At the LDA level, simple cubic antimony (under an applied pressure of 8 GPa) (remark: doubtful) shows a N(E) within ~0.2 eV of E_F of 0.414 states/eV per atom.
According to BLYP, Ta₂NbSi₆ (C222) (+2% biaxial strain parallel to (001), zero out-of-plane strain) has a N(E) within ~0.2 eV of E_F of 0.333 states/eV per atom.
According to GGA-PBEsol, A15 Mo₃Ga (+2.4% biaxial strain parallel to (110), zero out-of-plane strain) has a N(E) within ~0.2 eV of E_F of 0.484 states/eV per atom, an E_strained − E_unstrained of 27.82 meV/atom and an average of the two in-plane principal stresses (tension taken as positive) of 12.25 GPa.
According to rev-vdW-DF2, SbBN₂ (C2/m) (same cell size and shape as AlBN₂) has a N(E) within ~0.2 eV of E_F of 0.148 states/eV per atom.
At the r²SCAN level, a freestanding sheet of TaAsCl (uniaxially strained by +3.2% along a shortest lattice vector) (remark: doubtful: the cells may differ in a second way, such as a distortion that only some of them made, so their differences needn't come from the stated change) shows a N(E) within ~0.2 eV of E_F of 0.385 states/eV per atom, an E_strained − E_unstrained of -13.61 meV/atom and a uniaxial stress (tension positive) of -2.191 N/m.
According to SCAN, CuIr (P6̄m2) (remark: doubtful) has a N(E) within ~0.2 eV of E_F of 1.090 states/eV per atom.
At the GGA-PBEsol level, titanium aluminide (P4/nmm) shows a N(E) within ~0.2 eV of E_F of 0.941 states/eV per atom and an average v_F of 3.019 10⁵ m/s.
According to WC, CoNiCuAl (I4̄m2) has a N(E) within ~0.2 eV of E_F of 1.215 states/eV per atom, an average v_F of 1.825 10⁵ m/s, an electron spin polarization in an energy window around E_F of -62.35 % and a highest spin magnetic moment among all atomic sites of 0.691 μ_B.
According to PW91, TaNbRu₂ (I4/mmm) has a N(E) within ~0.2 eV of E_F of 1.101 states/eV per atom and an average v_F of 4.071 10⁵ m/s.
At the AM05 level, CrMoN₂ (Cm) shows a N(E) within ~0.2 eV of E_F of 0.533 states/eV per atom and an average v_F of 3.926 10⁵ m/s.
According to GGA-PBEsol, FeAl (Pm-3m) (+2% biaxial strain in the (001) plane, other dimensions held) has a N(E) within ~0.2 eV of E_F of 1.187 states/eV per atom, an average v_F of 2.830 10⁵ m/s, an electron spin polarization in an energy window around E_F of -78.25 % and a highest spin magnetic moment among all atomic sites of 0.807 μ_B. In experiments on unstrained FeAl (Pm-3m), the ordered moment is 0 μB (for Fe).
At the GGA-PBEsol level, Co₂OS (P6̄m2) (under an applied pressure of 5 GPa) (remark: doubtful) shows a N(E) within ~0.2 eV of E_F of 0.585 states/eV per atom.
At the r²SCAN level, AgCu5Al2 (R-3m) shows a N(E) within ~0.2 eV of E_F of 0.256 states/eV per atom.
According to GGA-PBEsol, LaWAs₃ (R3̄c) (remark: doubtful) has a N(E) within ~0.2 eV of E_F of 0.457 states/eV per atom.
According to GGA-PBE, Au₄PbGeP₄ (Amm2) (+2.25% equibiaxial strain in (010)) has a N(E) within ~0.2 eV of E_F of 0.367 states/eV per atom, an E_strained − E_unstrained of 14.44 meV/atom and an average of the two in-plane principal stresses (tension taken as positive) of 4.684 GPa.
According to LDA, MnP-type nickel monosilicide (Pnma) (-0.8% equibiaxial strain in (001)) has a N(E) within ~0.2 eV of E_F of 0.275 states/eV per atom.
At the r²SCAN level, MoRu9 (P-6m2) (-1% biaxial strain in the (0001) plane) shows a N(E) within ~0.2 eV of E_F of 0.815 states/eV per atom and an average of the two in-plane principal stresses (tension taken as positive) of -7.137 GPa.
According to r²SCAN+D3(BJ), AgGaSeTe (R3m) (same cell size and shape as InGaSeTe) has a N(E) within ~0.2 eV of E_F of 0.732 states/eV per atom and an average v_F of 4.168 10⁵ m/s.
According to revPBE, AgBi₂ (I4/mmm) (same cell size and shape as AgIn₂) has a N(E) within ~0.2 eV of E_F of 0.445 states/eV per atom and an average v_F of 10.84 10⁵ m/s.
At the GGA-PBE level, GeSbCl (P3m1) (same cell size and shape as SnSbCl) shows a N(E) within ~0.2 eV of E_F of 0.313 states/eV per atom and an average v_F of 3.651 10⁵ m/s.
At the MS2 level, SnGe (Fmmm) (under +0.75% shear between [010] and [100]) shows a N(E) within ~0.2 eV of E_F of 0.362 states/eV per atom, an E_strained − E_unstrained of 0.128 meV/atom and a shear stress σ_s of 0.246 GPa.
According to r²SCAN, GeSi₃C₄ (Pmm2) (under an applied pressure of 1 GPa) has a N(E) within ~0.2 eV of E_F of 0.169 states/eV per atom.
At the GGA-PBEsol level, NaHg₂ (Fd3̄m) shows a N(E) within ~0.2 eV of E_F of 0.360 states/eV per atom.
According to GGA-PBE, AuTlGe (P6₃mc) has a N(E) within ~0.2 eV of E_F of 0.436 states/eV per atom.